Task: estimate the PBE0@PBE result for RbH8InN4 in P4/n ((001) in-plane biaxial strain of +0.75%).
Answer: calculated smallest direct gap 4.768 eV

Task: estimate the PBEsol result for Sr2BiVO6 in P4/mmm (remark: not the ground state).
Answer: net magnetic moment 0.09 μB/atom

Q: What does PBE give for cubic perovskite caesium lead iodide?
A: The volume is 52.6 Å³/atom.
Experimentally, CsPbI3 (Pnma) has a volume of 44.51 Å³/atom (295 K, diffraction).

Task: estimate the PBE result for fcc titanium.
Answer: density of states within about 0.2 eV of the Fermi level 1.718 states/eV per atom, mean Fermi velocity 3.392 10⁵ m/s, shear modulus (Hill average) 36.90 GPa, Young's modulus (Hill average) 99.31 GPa, elastic constant C11 132.3 GPa and elastic constant C12 94.81 GPa
As measured, Ti (hcp, P63/mmc) has a Young's modulus of 110 GPa. As measured, Ti (α (hcp), P63/mmc) has a shear modulus of 45.6 GPa (293 K).